First-principles data

r²SCAN gives ZrNbNi4Si4 (P4/mmm) a formation energy of -0.7 eV/atom.

r²SCAN predicts that RbBiF4 (I41md) has a formation energy of -2.7 eV/atom.

r²SCAN predicts that Ni2Ga3Sb (R-3m) has a formation energy of -0.3 eV/atom.

r²SCAN gives tetragonal BeTi4Si3 (I4/mcm) a formation energy of -0.6 eV/atom.

GGA-PBE predicts that TlVO3 (Pbcm) has a formation energy of -2.0 eV/atom.

GGA-PBE predicts that rhombohedral lanthanum tungsten nitride (LaWN3) (R-3c) (no spin) has a formation energy of -1.0 eV/atom.

r²SCAN predicts that YMgFe2S4 (Ima2) has a formation energy of -1.2 eV/atom.

GGA-PBE gives hexagonal zirconium oxide (ZrO2) (P63/mmc) a formation energy of -2.9 eV/atom. In experiments on ZrO2 (phase not stated), the formation enthalpy is -1100.6 kJ/mol, or -3.8023 eV/atom (298 K).

r²SCAN predicts that orthorhombic Mn2NpSi2 (Immm) has a formation energy of -0.5 eV/atom.

GGA-PBE gives Ti2V3Ir2Al (P-4m2) a formation energy of -0.5 eV/atom.

r²SCAN gives hexagonal disodium diselenide (NaSe) (P63/mmc) a formation energy of -1.0 eV/atom. In experiments on it, the formation enthalpy is -193.9 kJ/mol (reaction calorimetry in liquid ammonia).

GGA-PBE gives NiV2S4 (C2/m) a formation energy of -0.8 eV/atom.

optB86b-vdW gives trigonal AgYTe2 (P3m1) a formation energy of -0.9 eV/atom.

GGA-PBE predicts that Rb2LaIO6 (Fm-3m) has a formation energy of -1.6 eV/atom.

r²SCAN+rVV10 gives monoclinic AlInLi2S4 (Pc) a formation energy of -1.3 eV/atom.

r²SCAN+rVV10 gives orthorhombic LiRb2Sb (Cmcm) a formation energy of -0.6 eV/atom.

r²SCAN+U predicts that monoclinic V2CrKO7 (P2/c) has a formation energy of -2.4 eV/atom.

r²SCAN gives tetragonal Ru4CaO8 (I4/m) a formation energy of -1.4 eV/atom.

r²SCAN predicts that Hf2N (P42/mnm) has a formation energy of -1.3 eV/atom.

r²SCAN predicts that tetragonal FeTa4P (P4/mcc) (no spin) has a formation energy of -0.4 eV/atom.

r²SCAN+U+rVV10 gives rhombohedral RuMnBr6 (R-3) a formation energy of -0.6 eV/atom.

r²SCAN+rVV10 gives ReTeS (F-43m) a formation energy of -0.4 eV/atom.

r²SCAN+U gives orthorhombic chromium ferrite (Fe2CrO4) (Imma) a formation energy of -1.9 eV/atom.

GGA-PBE gives hexagonal SnHgBa (P63/mmc) a formation energy of -0.6 eV/atom.